Calculated properties

compound; symmetry; case; functional; remark; result; measured
ClF₅; Cmc2₁; -; r2SCAN+D3(BJ); -; "mass density 2.592 g cm⁻³; mean NN distance 1.661 angstrom; unit cell dimension a 6.152 angstrom; unit-cell parameter b 7.113 angstrom; c-axis lattice parameter 7.640 angstrom; average of the 5 shortest interatomic distances from the Cl site 1.672 angstrom"; -
Hf₄AuGa; I422; -; PBEsol; -; "C33 168.1 GPa; C44 49.54 GPa; polarization-averaged intraband plasma energy 3.263 eV; intraband plasma energy for polarisation parallel to the basal plane 2.500 eV; intraband plasma frequency ωp (E ∥ c) 4.410 eV; directionally averaged resistivity–mean free path product 12.15 10⁻¹⁶ Ω m²"; -
ZrTeS₄; P2/m; -; r2SCAN+D3(BJ); without LO-TO splitting; ω_max(Γ) 318 1/cm; -
YRh₃Sn₂; P6mm; -; PBEsol; -; "lowest optical phonon frequency at Γ (imaginary shown as negative) 67.51 1/cm; ab-plane electron-phonon resistivity at 300 K 24.37 micro-ohm cm; 300 K lattice-scattering resistivity along c 4.539 micro-ohm cm; dimensionless electron–phonon coupling λel-ph 0.169; electron mean free path at 300 K 19.00 nm"; -
RuPd₂NiGe₂; P-4m2; uniaxial [001] strain of +1.5%; r2SCAN+rVV10; -; theoretical band gap 0.0 eV; -
Cs₂PbCl₄Br₂; I4/mmm; -; AM05; -; theoretical minimum direct energy gap 1.133 eV; -
InGa₂Al₂N₅; R3m; -; evGW0@PBEsol; -; theoretical band gap 2.1 eV; -
La₂YF₃Br₆; C2/m; -; PET-MAD-S 1.6+D3(BJ) (machine-learned potential); doubtful: it relaxed to a cell whose proportions differ from the given one's by over 8%; V/N 29 Å3/atom; -
BiSb₃S₄Te₂; Pm; -; r2SCAN+D3(BJ); -; conduction-band effective mass 0.21 m0; -
LaNb₂Ru₃; P4/mmm; -; SevenNet-0 (machine-learned potential); -; formation energy from the elements -0.3 eV atom⁻¹; -
Cs₂SnHgBr₆; R-3; (0001) biaxial strain, ε = +1.2%; HSE06; -; V/N 38 Å3/atom; -
TiTa₄; R-3m; (0001) biaxial strain, ε = -2.4%; EAM (force field); without LO-TO splitting; ω_max(Γ) 246 1/cm; -
CsLuSe₂; P-3m1; -; LDA; -; theoretical band gap 1.5 eV; -
HfMoSn₂S₈; C2/m; 1 GPa; PBEsol; -; lowest optical phonon frequency at Γ (imaginary shown as negative) -47.75 1/cm; -
CaLaCeZn; I4/mmm; -; PBEsol; -; "mass density 5.290 g cm⁻³; mean NN distance 3.215 angstrom; unit cell dimension a 5.376 angstrom; c-axis lattice parameter 16.71 angstrom; average of the 5 shortest interatomic distances from the Ce site 3.050 angstrom"; -
TiZn2Ga; P4/mmm; -; r²SCAN; -; room-temperature resistivity 11 micro-ohm cm; -
h-BN; P63/mmc; at 2 GPa; r2SCAN+rVV10; -; V/N 8 Å3/atom; BN (P63/mmc) at ambient pressure: volume = 9.04 Å³/atom (diffraction)
In₅GaAs₂Sb₄; C2; -; PBEsol; -; formation energy from the elements -0.1 eV atom⁻¹; -
Mg₄CuAg; P4/mmm; -; r²SCAN; -; ρλ along the c-axis 12.14 10⁻¹⁶ Ω m²; -
SrCa₂S₃; P-3m1; -; HSE06+BSE; -; index of refraction at 589 nm (excitons included) 2.376; -
ordered Sn₀.₇₅Ge₀.₂₅O₂; P-4m2; 5 GPa; r²SCAN; -; V/N 12 Å3/atom; -
Ca₃W₂N₆; I4/mmm; -; PBEsol; without LO-TO splitting; ω_max(Γ) 923 1/cm; -
ordered In₀.₆Al₀.₄P; I-4m2; (001)-plane biaxial strain: +2%, cell clamped out of plane; HSE06; -; theoretical band gap 1.9 eV; In0.6Al0.4P (alloy, P63mc): band gap = 2.23 eV (nanostructure, 300 K, photoluminescence)
Ba₂AuTlO₄; P4/mmm; -; HSE06; doubtful: it includes the strain energy of another functional's geometry; formation energy from the elements -1.6 eV atom⁻¹; -